Computed values

## TiNb2Ru4Al in R3m, ordered R3m structure with 50% unlike-atom pairs
DFT-r2SCAN results
volume: 14.8 Å3/atom

## ScTaRuIn in P4mm
PET-MAD-S 1.6 (machine-learned potential) results
volume: 18.8 Å3/atom

## Na2SiSe3 in Cmc2_1, ε_biax = -1% in the (001) plane
DFT-r2SCAN results
volume: 27.2 Å3/atom

## rutile-type PdF2 in P42/mnm, started as rutile
rSCAN results
volume: 13.4 Å3/atom
experimental value: volume 13.64 Å³/atom (diffraction)